DFT results

formula, space group, system, observed, functional, remark, result
PtTi2, I4/mmm, -, -, rev-vdW-DF2, -, density of states within about 0.2 eV of the Fermi level 0.609 states/eV per atom; mean Fermi velocity 4.635 10⁵ m/s; shear modulus (Hill average) 73.76 GPa; Young's modulus (Hill average) 193.2 GPa; elastic constant C11 242.5 GPa; elastic constant C12 144.5 GPa
NSc2Zr, Immm, -, -, r²SCAN, -, energy of formation -1.02 eV/atom
Al3Ir2Rh, Cmmm, -1% biaxial strain in the (001) plane, -, HSE06, -, "energy relative to the unstrained cell 3.790 meV/atom; mean in-plane stress, positive in tension -4.588 GPa"
Ag2InSn3, Fmm2, -, -, PET-OMat-S (machine-learned potential), -, transverse speed of sound in a polycrystal 1.370 km/s; elastic Debye temperature 159.4 K
BiCa2MgSb, Cmc2_1, -, -, MS-B86bl, doubtful: it includes the strain energy of another functional's geometry, energy of formation -0.81 eV/atom
AsB5Bi2P2, C2, at 10 GPa, -, PBEsol, -, lowest optical phonon at the zone centre (negative if imaginary) 121.7 cm⁻¹; mean electronic relative permittivity 12.43; long-wavelength refractive index (mean over directions) 3.525
Cs3I2N6Rb, P4, -, -, PBEsol, -, bulk modulus 15 GPa
CoNi2PtTi2Zn2, C222, -, -, revTPSS, doubtful: it includes the strain energy of another functional's geometry, energy of formation -0.50 eV/atom
AlGaIn2N4, Pc, -, -, BEEF-vdW, -, energy of mixing from GaAl3N4 and GaIn3N4 in the Pmn21 structure 8.232 meV/atom
Ag3Al5, Cmm2, -, -, PBEsol, -, density of states within about 0.2 eV of the Fermi level 0.358 states/eV per atom
Sr2Ca2As2S, I4/mmm, -, -, DD-RSH-CAM, -, calculated band gap 1.54 eV
N2TiZn, I-42d, +2.25% shear strain between [001] and [100], -, PBEsol, without LO-TO splitting, top optical phonon 758 cm-1
Al5N4P, I-4m2, -, -, PET-OMat-S (machine-learned potential), -, energy of formation -1.12 eV/atom
CdHg4SSe4, Imm2, -, -, PBEsol, -, energy of formation -0.27 eV/atom
CuGa3P2Se2, P-4m2, -, -, HSE06, -, mean electron mass 0.13 m_e
MgPbSSe, I4_1md, on the lattice of MgCdSeS, -, HSE06, -, calculated band gap 0.90 eV
Ni3W4, P6/mmm, on the lattice of Ta4Ni3, -, HSEsol+SOC, -, density of states within about 0.2 eV of the Fermi level 0.591 states/eV per atom
pyrochlore Lu2O7Ti2, Fd-3m, "+1% uniaxial strain along [001], other dimensions held", -, r²SCAN, -, lowest optical phonon at the zone centre (negative if imaginary) -29.97 cm⁻¹; mean electronic relative permittivity 5.477; long-wavelength refractive index (mean over directions) 2.340; birefringence (extraordinary less ordinary index) 0.009
CuInS2, Pmn21, -, CuInS2 (I-42d): highest zone-centre phonon = 328 cm⁻¹ (infrared spectroscopy), r²SCAN, without LO-TO splitting, top optical phonon 351 cm-1
Mg2ScZn6, P6/mmm, -, -, BEEF-vdW, -, volume 17.6 Å³/atom
Hf2SbS, R3m, -, -, OFR2, -, energy of formation -0.94 eV/atom
AlAs5Ga4InN, Cm, -, -, PBEsol, -, energy of formation -0.25 eV/atom
OS2Y2, Cmc2_1, -, -, HSE06+D3(BJ), -, energy of formation -3.01 eV/atom
Hf4O2SnZn, P-6m2, -, -, PBEsol, -, energy of formation -1.24 eV/atom
cubic KO3Ta, -, -, band gap = 3.42 eV, HSE06, -, calculated band gap 3.59 eV
BrCdF2K, P4/mmm, -, -, PET-MAD-S 1.6 (machine-learned potential), -, shear modulus (Hill average) 17.56 GPa; Young's modulus (Hill average) 46.84 GPa; elastic constant C11 104.3 GPa; elastic constant C12 41.56 GPa; elastic constant C13 19.46 GPa; elastic constant C33 69.61 GPa
Ag6CuIn4Ni, Cm, -, -, LDA, -, calculated band gap 0.00 eV
InPtTi2, P4/mmm, -, -, r²SCAN, -, density of states within about 0.2 eV of the Fermi level 1.081 states/eV per atom; mean Fermi velocity 3.477 10⁵ m/s
Cs2Mn4SSe3, Amm2, -, -, PBEsol, not the ground state, energy of formation -0.58 eV/atom
ScAlN2, R3m, at 12 GPa, -, PBEsol, -, volume 11.6 Å³/atom
half-Heusler HfCoBi, F-43m, -, -, PBEsol, -, bulk modulus 139 GPa
O6SrV2, C2/m, at 2 GPa, O6SrV2 (Pnma) at ambient pressure: volume = 12.49 Å³/atom (diffraction), r²SCAN, -, volume 12.7 Å³/atom